DFT results

In6AlAs4Sb3 (space group Imm2), +1% biaxial strain in the (001) plane by r²SCAN+rVV10 → calculated band gap 0.22 eV
Hf1 O8 Si3 (space group C2/m) by HSE06 → calculated band gap 5.36 eV
Mn3 Sn2 Ti3 (space group P-6m2) by PBEsol (remark: doubtful) → calculated band gap 0.00 eV
rock salt cadmium sulfide by GW (G₀W₀@PBE) → calculated band gap 0.88 eV [observed: CdS (hexagonal, P63mc): band gap = 2.42 eV]
ordered Cd0.5Zn0.5Se (space group I-42d) by HSE06@PBE → calculated band gap 1.60 eV [observed: Cd0.5Zn0.5Se (alloy, F-43m): band gap = 2.1 eV (experimental value quoted from Adachi's 2009 compilation)]
ordered Hf0.25Ti0.75O2 (space group C2/m), +1.2% shear strain between [001] and [010] by GLLB-SC → calculated band gap 3.97 eV
HfTiN2 (space group P-6m2), +1.5% shear strain between [11-20] and [1-100] by r²SCAN → calculated band gap 0.00 eV
Al3 C4 Ta3 (space group P-3m1), at 5 GPa by PBE → calculated band gap 0.00 eV
Sc2BiAlO6 (space group P-6m2) by HSE06 → calculated band gap 2.92 eV
cubic barium titanate, +2.25% shear strain between [001] and [110] by HSEsol → calculated band gap 3.01 eV [observed: unstrained BaTiO3 (Pm-3m): band gap = 3.41 eV (thermal gap from high-temperature equilibrium conductivity (above 600 C), conductivity minimum vs PO2)]
As1 Hg3 P1 (space group P-6m2) by PBE → calculated band gap 0.00 eV
barium cuprate (BaCuO2) (space group Cmcm) by PBEsol → calculated band gap 0.00 eV
ordered Ga0.5Al0.5N (space group P3m1) by GW (G₀W₀@PBE) → calculated band gap 4.05 eV
Cs2TeI6 (space group Fm-3m), +2.4% shear strain between [110] and [001] by r²SCAN+D4 → calculated band gap 1.43 eV [observed: unstrained Cs2TeI6 (Fm-3m): band gap = 1.5 eV (powder, 300 K, UV-vis absorption)]
Co1 Pt1 Si2 (space group P21) by PBE → calculated band gap 0.00 eV
ordered Ta0.5Nb0.5N (space group P-6), -1% biaxial strain in the (0001) plane by PBE → calculated band gap 0.00 eV
strontium disulfide (SrS2) (space group I4/mcm) by HSE06@PBE → calculated band gap 2.31 eV [observed: SrS2 (C2/c): band gap = 2.47 eV (nanostructure, diffuse reflectance)]
In3 Ni2 (space group P-3m1) by PBE → calculated band gap 0.00 eV
ordered ZnS0.5Se0.5 (space group F-43m) by HSE06@PBE → calculated band gap 2.45 eV
Mo3 S4 Se4 W1 (space group P3m1), +2.4% biaxial strain in the (0001) plane by PBE+D3(BJ) → calculated band gap 0.32 eV
ordered Mg0.5Zn0.5O (space group P-3m1), +2.4% uniaxial strain along [11-20] by HSE06@PBE → calculated band gap 3.67 eV [observed: Mg0.5Zn0.5O (alloy): band gap = 4.5 eV (film, metastable solid solution)]
Ca2 O6 Ti1 Zr1 (space group Fm-3m) by HSE06 → calculated band gap 4.06 eV
Ga3AlP2As2 (space group Amm2), +2.4% uniaxial strain along [010], other dimensions held by HSE06@PBE → calculated band gap 1.55 eV
Ge1 Pb2 Se3 (space group P-3m1), +1% biaxial strain in the (10-10) plane, other dimensions held by PBE0 → calculated band gap 0.00 eV
Nb1 O5 Ta1 (space group P2/m), at 20 GPa by PBEsol → calculated band gap 2.21 eV
C5 Ti8 (space group R-3m), +1.5% biaxial strain in the (0001) plane, other dimensions held by PBE → calculated band gap 0.00 eV
niobium dioxide (NbO2) (space group I41/amd) by r²SCAN → calculated band gap 0.00 eV [observed: NbO2 (I41/a): band gap = 0.88 eV]
ZrSi2O6 (space group C222) by HSE06 → calculated band gap 6.73 eV
Li3 P1 S3 Se1 (space group Aem2) by RPBE → calculated band gap 2.50 eV
In3GaP3As (space group R3m), +1% biaxial strain in the (0001) plane by LAK → calculated band gap 0.83 eV
C4 Hf1 Nb2 V1 (space group R3m) by AM05 → calculated band gap 0.00 eV
HgAl2Se4 (space group Fd-3m) by HSE06@PBE → calculated band gap 1.25 eV